{"compound": "B1 Ga1 In2 P4", "space_group": "Pm, No. 6", "system": "arsenic on the phosphorus site (site 4 of 4), 1 in every 16 substituted", "method": "HISS", "theoretical widest DOS gap near the Fermi level E_F [eV]": 1.254, "theoretical electronic gap between occupied and empty levels [eV]": 1.254}
{"compound": "O3 Si1 Sr1", "space_group": "Pm-3m, No. 221", "system": "niobium on the silicon site, 25% Nb-doped", "method": "LAK", "theoretical widest DOS gap near the Fermi level E_F [eV]": 2.715, "theoretical electronic gap between occupied and empty levels [eV]": 0.000}
{"compound": "rutile-type SiO2", "system": "selenium on the silicon site, 6.25% Se-doped", "method": "HISS", "theoretical widest DOS gap near the Fermi level E_F [eV]": 5.663, "theoretical electronic gap between occupied and empty levels [eV]": 5.663, "expt.": "undoped SiO2 (P42/mnm): optical gap 8.75 eV (single crystal, 290 K, optical absorption threshold)"}
{"compound": "FrK2F3", "space_group": "P-3m1", "method": "HSE06", "theoretical widest DOS gap near the Fermi level E_F [eV]": 7.065, "theoretical electronic gap between occupied and empty levels [eV]": 7.065}
{"compound": "CaZn2TeO6", "space_group": "R3", "system": "F substituting for O (site 1 of 2), 1 in 24", "method": "HSE06", "theoretical widest DOS gap near the Fermi level E_F [eV]": 1.557, "theoretical electronic gap between occupied and empty levels [eV]": 1.351, "net spin magnetic moment per cell [μ_B]": 1, "max. atomic spin moment m_s [μ_B]": 0.189}
{"compound": "Cd2OS", "space_group": "Pnma", "system": "Cu substituting for Cd (4-fold site), 1 in 16", "method": "DD-RSH-CAM", "theoretical widest DOS gap near the Fermi level E_F [eV]": 1.583, "theoretical electronic gap between occupied and empty levels [eV]": 1.583, "net spin magnetic moment per cell [μ_B]": 1, "max. atomic spin moment m_s [μ_B]": 0.891}
{"compound": "palmierite-type Ba3Nb2O8", "space_group": "R-3m, No. 166", "system": "arsenic on the niobium site, 1 in every 4 substituted", "method": "DSH", "theoretical widest DOS gap near the Fermi level E_F [eV]": 7.810, "theoretical electronic gap between occupied and empty levels [eV]": 7.810}
{"compound": "ordered Mg0.5Zn0.5Se", "space_group": "P1, No. 1", "system": "gallium on the zinc site (site 2 of 3), 1 in every 6 substituted", "method": "r²SCAN", "theoretical widest DOS gap near the Fermi level E_F [eV]": 1.672, "theoretical electronic gap between occupied and empty levels [eV]": 0.000}
{"compound": "Ba2 O8 Zr3", "space_group": "C2/m, No. 12", "system": "neutral lithium interstitial defect, 26-atom supercell", "method": "DD-r2SCANH", "theoretical widest DOS gap near the Fermi level E_F [eV]": 5.592, "theoretical electronic gap between occupied and empty levels [eV]": 0.000}
{"compound": "Ga1 O3 V1", "space_group": "P63/mmc, No. 194", "method": "r2SCAN0", "theoretical widest DOS gap near the Fermi level E_F [eV]": 4.110, "theoretical electronic gap between occupied and empty levels [eV]": 4.110, "max. atomic spin moment m_s [μ_B]": 1.892}
{"compound": "In2 Se6 Zn3", "space_group": "P3m1, No. 156", "system": "neutral vacant selenium site (next to 4 Zn), 33-atom supercell", "method": "SCAN+rVV10", "theoretical widest DOS gap near the Fermi level E_F [eV]": 0.747, "theoretical electronic gap between occupied and empty levels [eV]": 0.000}
{"compound": "K2 N6 Ni1 O12 Sr1", "space_group": "Fm-3, No. 202", "method": "GGA-PBEsol", "remark": "doubtful", "theoretical widest DOS gap near the Fermi level E_F [eV]": 1.198}
{"compound": "As1 Cu3 S4", "space_group": "Pmn21, No. 31", "system": "gallium on the copper site (site 1 of 2), 1 in every 12 substituted", "method": "GGA-PBEsol", "theoretical widest DOS gap near the Fermi level E_F [eV]": 0.857, "theoretical electronic gap between occupied and empty levels [eV]": 0.000, "expt.": "undoped As1 Cu3 S4 (Pmn21): band gap 1.24 eV"}
{"compound": "stannite Cu2ZnGeS4", "space_group": "I-42m, No. 121", "system": "chromium on the copper site, 1 in every 10 substituted", "method": "HSE06", "remark": "doubtful", "theoretical widest DOS gap near the Fermi level E_F [eV]": 0.924, "expt.": "undoped Cu2ZnGeS4 (stannite, I-42m): band gap 2.25 eV (300 K, direct)"}
{"compound": "cubic RbNiF3", "space_group": "Pm-3m", "method": "HSE06", "theoretical widest DOS gap near the Fermi level E_F [eV]": 6.137, "theoretical electronic gap between occupied and empty levels [eV]": 6.137, "max. atomic spin moment m_s [μ_B]": 1.794}
{"compound": "Mn1 Na2 O4 Si1", "space_group": "Pc, No. 7", "system": "neutral native manganese interstitial, 32-atom supercell", "method": "mBEEF", "theoretical widest DOS gap near the Fermi level E_F [eV]": 0.542, "theoretical electronic gap between occupied and empty levels [eV]": 0.000}
{"compound": "F1 Nb1 O4 Zr1", "space_group": "P2221, No. 17", "system": "chlorine on the oxygen site (next to 1 Nb), 1 in every 16 substituted", "method": "optPBE-vdW", "remark": "doubtful", "theoretical widest DOS gap near the Fermi level E_F [eV]": 2.598}
{"compound": "ordered In0.75Al0.25As", "space_group": "Amm2, No. 38", "system": "gallium on the indium site (site 1 of 2), 1 in every 12 substituted", "method": "HSE06", "theoretical widest DOS gap near the Fermi level E_F [eV]": 0.903, "theoretical electronic gap between occupied and empty levels [eV]": 0.903}
{"compound": "Cd2 Hg3 S1 Te4", "space_group": "Cm, No. 8", "system": "neutral vacant tellurium site (site 4 of 4), 30-atom supercell", "method": "r2SCAN+D3(BJ)-ATM", "theoretical widest DOS gap near the Fermi level E_F [eV]": 0.263, "theoretical electronic gap between occupied and empty levels [eV]": 0.263}
{"compound": "Al3 As2 Ga5 P6", "space_group": "Cm, No. 8", "method": "LDA", "theoretical widest DOS gap near the Fermi level E_F [eV]": 1.406, "theoretical electronic gap between occupied and empty levels [eV]": 1.406}
{"compound": "monoclinic wolframite ScNbO4", "method": "HISS", "theoretical widest DOS gap near the Fermi level E_F [eV]": 6.052, "theoretical electronic gap between occupied and empty levels [eV]": 6.052, "expt.": "band gap 4.8 eV (monoclinic wolframite-type, powder, UV-vis diffuse reflectance)"}
{"compound": "Cl1 Na1 O2", "space_group": "C2/c, No. 15", "method": "r2SCAN+D3(BJ)", "theoretical widest DOS gap near the Fermi level E_F [eV]": 2.909, "theoretical electronic gap between occupied and empty levels [eV]": 2.909}
{"compound": "KNbO3", "space_group": "Amm2", "system": "Cs substituting for K, 25% Cs", "method": "GGA-PBEsol", "theoretical widest DOS gap near the Fermi level E_F [eV]": 2.127, "theoretical electronic gap between occupied and empty levels [eV]": 2.127}
{"compound": "Ba6 Ni5 O15", "space_group": "R32, No. 155", "system": "neutral vacant nickel site (site 1 of 3), 26-atom supercell", "method": "CAM-B3LYP", "remark": "doubtful: the run may have ended in a false, metastable or unconverged electronic or spin state", "theoretical widest DOS gap near the Fermi level E_F [eV]": 1.855, "theoretical electronic gap between occupied and empty levels [eV]": 1.561, "max. atomic spin moment m_s [μ_B]": 0.323}